At the PBE level, a neutral lithium interstitial defect in B1 MgO (54-atom supercell) shows a largest displacement magnitude among host-lattice atoms of 0.238 Å.
According to HSE06@PBE, the (100) surface of YZnAsO (P4/nmm) (4.0 Å film) has an E_vac − E_VBM of 4.71 eV.
According to PBEsol, SrGa4 (I4/mmm, no. 139) has a unit-cell edge length a of 4.422 Å, a c of 10.68 Å, a density of 5.827 g/cc, a nearest-neighbor distance averaged over all atoms of 2.727 Å and a minimum distance between any two atoms of 2.506 Å. Measurements on it find a = 4.447, c = 10.73 Å (120 K, diffraction).
According to r2SCAN, Mn substituting for Pb in antiperovskite Ca3PbO (Pm-3m) (1 in 8) (remark: doubtful: the moment doesn't fit the electron count, so bands are partly filled on this k-mesh) has a total magnetic moment per cell of 5.5 μB and a largest local magnetic moment (spin contribution) of 4.619 μB.